Computed values

(110) monoclinic Nb2 Ta9 surface (C2/m), slab thickness = 8.9 Å by DFT (PBEsol) => theoretical band gap 0.00 eV
monoclinic Ag6 Ca1 In6 (C2/m) by DFT-LDA => DOS within ~0.4 eV of EF 0.348 states/eV per atom
Mg6La2Ge3 (P-62m), (10-10) surface, 21.3 Å film by HSE06 hybrid DFT => workfunction 3.73 eV
(001) cubic Co5 Se8 surface (F-43m), slab thickness = 9.7 Å by r2SCAN+rVV10 => surface energy per unit area 0.62 J/m^2
(100) tetragonal Ag1 P1 Ru1 Sr1 surface (P4/nmm), slab thickness = 6.0 Å by r2SCAN meta-GGA => DOS within ~0.2 eV of EF 0.543 states/eV per atom
orthorhombic Ni1 Pt2 Si3 Ti3 (Imm2) by r2SCAN meta-GGA => directional harmonic mean hole mass ⟨1/mh*⟩⁻¹ 1.139 m₀
tetragonal Ga1 Pt12 Sn3 (P4/mmm), neutral Sn antisite on the Pt site (Sn_Pt) (site 2 of 5), simulation box of 32 atoms by OFR2 => DOS within ~0.4 eV of EF 0.489 states/eV per atom
tetragonal SrHfO3, substitutional C on the O site (C_O) (6-fold site), 1 out of 18 by r2SCAN meta-GGA => length of lattice vector a 5.735 Å, unit cell dimension c 8.446 Å, average distance from the dopant site to its 2 nearest neighbors 2.235 Å, volumetric strain based on volume per atom 1.557 %
orthorhombic Nb1 S3 Te1 W1 (Pmm2), substitutional Sb on the W site (Sb_W) (10-fold site), 1 out of 4 by optB86b-vdW => DOS within ~0.4 eV of EF 0.408 states/eV per atom
tetragonal Au4 Pd4 Pt1 (I4/mmm) by PET-OMAD-S (machine-learned potential) => mean atomic volume 15.6 Å³/atom
rhombohedral Ca4 Ir1 O6 (R-3c) by vdW-DF-C09 => maximum spin magnetic moment on a single atom 0.539 μB; vs experimental value: ordered moment = 0.42 μB (for Ir, taking the moments' arrangement from a calculation, at 4 K, by neutron diffraction, on a powder)
Sc2GeSe4 (R3m), neutral Li interstitial, 28-atom cell by rev-vdW-DF2 => theoretical energy gap between occupied and unoccupied states 0.000 eV
Sc2GaAl5N8 (Cm), neutral Al vacancy (site 4 of 4), 64-atom cell, from the pure elements by r2SCAN+D3(BJ) => defect formation enthalpy ΔHf 9.25 eV
tetragonal Mg4 Pt2 Y1 (P4_2/mnm), neutral Mg antisite on the Y site (Mg_Y), simulation box of 28 atoms by rev-vdW-DF2 => DOS within ~0.4 eV of EF 0.442 states/eV per atom
MnCoGe (P63/mmc) by r2SCAN meta-GGA (remark: doubtful) => mean atomic volume 12.7 Å³/atom
trigonal ordered Ga0.875Al0.125Se0.625S0.375 (P3m1), substitutional In on the Ga site (In_Ga) (site 4 of 7), 1 out of 21 by DFT-LDA (remark: doubtful: it includes the strain energy of another functional's geometry) => substitution energy E_sub 0.21 eV
NbIr (P4/mmm), W substituting for Nb, 6.25% W by vdW-DF-cx => DOS within ~0.4 eV of EF 0.802 states/eV per atom
Ag4Al5 (C2/m) by OFR2 => DOS within ~0.4 eV of EF 0.331 states/eV per atom
rhombohedral C1 Hf2 Sn1 (R-3m) by r2SCAN meta-GGA => length of lattice vector a 3.350 Å, unit cell dimension c 21.65 Å
orthorhombic Au2 La1 Ni1 (Cmcm) by HSE06 hybrid DFT => theoretical band gap 0.00 eV
tetragonal Ga4 Sc1 Ta2 (I4/mmm) by MACE-MPA-0 (machine-learned potential) => mean atomic volume 17.2 Å³/atom
monoclinic Mn1 Ni1 S4 (C2/m), 2D form, 2 layers thick by PBEsol+DMFT => theoretical band gap 0.00 eV
La5GaTe8 (I-4), Sr substituting for La (site 2 of 2), 1 in 10 by HSE06 hybrid DFT => theoretical widest gap in the density of states around EF 0.895 eV, theoretical energy gap between occupied and unoccupied states 0.000 eV
(10-10) hexagonal Ag1 Al3 Ge2 Sc3 surface (P-62m), slab thickness = 5.8 Å by PET-OMat-S (machine-learned potential) => surface energy per unit area 1.15 J/m^2
B2 PdAl (Pm-3m), Pt substituting for Al, 6.25% Pt by SOGGA => DOS within ~0.4 eV of EF 0.303 states/eV per atom
(110) tetragonal ordered Nb2W0.5Mo2.5 surface (P4/mmm), slab thickness = 6.8 Å by DFT (PBEsol) => workfunction 4.69 eV
WRu3SiGe (I4/mmm) by r2SCAN meta-GGA => formation energy from the elements -0.28 eV per atom
(001) orthorhombic ordered Sn0.5Ge0.5 surface (Pmma), H-terminated 6.2 Å slab by r2SCAN meta-GGA => film thickness t between the outermost non-hydrogen atom centers 4.346 Å, minimum pair distance r_min (H atoms omitted) 2.543 Å
InAl3N2As2 (P3m1), (11-20) surface, 5.5 Å film by PET-OMat-S (machine-learned potential) => surface energy per unit area 0.54 J/m^2
(100) tetragonal Ir1 Pd3 Pt4 surface (I4/mmm), slab thickness = 9.7 Å by DFT (PBEsol) (remark: doubtful) => DOS within ~0.2 eV of EF 1.725 states/eV per atom
monoclinic ordered CdSiSb0.5As1.5 (C2) by HSE06 hybrid DFT => mean atomic volume 25.4 Å³/atom
hexagonal VSi2 by r2SCAN meta-GGA => length of lattice vector a 4.534 Å, unit cell dimension c 6.322 Å, mass density 4.741 g/cc, average nearest-neighbor distance 2.472 Å, minimum interatomic distance 2.464 Å; vs experimental value: a = 4.571, c = 6.372 Å, density = 4.66 g/cm³ (X-ray)